Computed values

(100) epsilon-SnCu3 surface in Pmmn, 8.5 Å thin film by PBEsol => workfunction 4.69 eV
(0001) AlCu4 surface in R-3m, 10.4 Å thin film by PBE => workfunction 4.76 eV
(110) half-Heusler FeTaSb surface, 18.9 Å thin film by PBEsol (remark: doubtful) => workfunction 4.28 eV
(110) B2 MoW surface, 6.7 Å thin film by PBEsol => workfunction 4.89 eV
rhodium monogermanide (RhGe), slab cut parallel to the (100) plane, ~9 Å thick by PBEsol => workfunction 4.73 eV
diiron arsenide (Fe2As) in P4/nmm, (100) slab, 8.9 Å thin film by PBE => workfunction 4.57 eV
GaTa2C, slab cut parallel to the (10-10) plane, with a thickness of about 8 Å, orientation given in the ordered crystal's own axes by PBE => workfunction 4.26 eV
(001) Ti4HfN5 surface in Immm, 22.7 Å thin film by PBE => workfunction 2.99 eV
(111) bcc elemental iron surface, 4.9 Å thin film by LDA => workfunction 3.86 eV; vs experiment: work function 4.81 eV ((111) face)
(10-10) MoTiN2 surface in P-3m1, 9.7 Å thin film by PBE => workfunction 4.10 eV
(110) SrLi4N2 surface in I41/amd, 4.0 Å thin film by SCAN => workfunction 2.92 eV
(001) B20-type manganese monogermanide surface, 4.7 Å thin film by PBEsol => workfunction 4.44 eV
(100) InAu3 surface in I4/mmm, 8.3 Å thin film by PBE+D3(BJ) => workfunction 4.47 eV
(110) MgTi surface in Pm-3m, 7.1 Å thin film by PBEsol => workfunction 4.20 eV
nickel monosilicide (NiSi), slab cut parallel to the (001) plane, about 14 Å thick, with cobalt in place of the outermost nickel by r2SCAN => workfunction 4.58 eV
(100) VTiO4 surface in Cmmm, 6.4 Å thin film by PBE => workfunction 5.43 eV
(010) NbTiCN surface in C2/m, 7.7 Å thin film by r2SCAN => workfunction 3.45 eV
ruthenium oxide (RuO2) in P42/mnm, (001) slab, 4.6 Å thin film by optB88-vdW => workfunction 4.74 eV; vs experiment: RuO2 (tetragonal, P42/mnm): work function 5.2 eV
TiCrN2 in P4/mmm, (110) surface, 6.2 Å film by PBEsol => workfunction 3.51 eV
(010) Ta2AsP surface in Imm2, 8.5 Å thin film by PBEsol => workfunction 4.77 eV
CrPI in R3m, two-dimensional crystal, 2 ML by LDA (remark: doubtful) => workfunction 4.69 eV
(100) FeB-type hafnium monosilicide surface, 13.6 Å thin film by LDA => workfunction 3.14 eV
(100) MoWNbSi6 surface in Fmm2, 9.1 Å thin film by r2SCAN => workfunction 4.10 eV
Ni3Fe2, slab cut parallel to the (001) plane, ~13 Å thick ({110} of the parent cubic lattice), outermost Ni replaced by Pt by AM05 => workfunction 4.80 eV